First-principles data

With PBEsol, we obtain for rhombohedral ZnPd3Mg4 (space group #166) a formation energy of -0.55 eV per atom.
With HSE06, we obtain for Ge3N (space group Cmmm) (remark: doubtful: it includes the strain energy of another functional's geometry) a formation energy of 0.52 eV per atom.
With MACE-MPA-0 (machine-learned potential), we obtain for tetragonal AlCo2Fe (space group #123) a formation energy of -0.31 eV per atom. Experiment gives AlCo2Fe (alloy, Pm-3m) a formation enthalpy of -90 kJ/mol (298 K, high-temperature direct synthesis calorimetry).
Calculations on trigonal In3CuAg4 (space group #156) with vdW-DF3-opt1 (remark: doubtful: it includes the strain energy of another functional's geometry) yield a formation energy of 0.07 eV per atom.
With PBEsol, we obtain for VNbFe4 (space group F-43m) (remark: doubtful) a formation energy of -0.15 eV per atom.
Calculations on rhombohedral BiSb2Te4 (space group #166) with HSE06 (remark: doubtful: it includes the strain energy of another functional's geometry) yield a formation energy of -0.06 eV per atom.
Calculations on rhombohedral Cr2WV2 (space group #166) with HSE06 yield a formation energy of 0.38 eV per atom.
Calculations on MnAu3Ga (space group P21/m) (spins ferromagnetic) with PBEsol yield a formation energy of -0.10 eV per atom.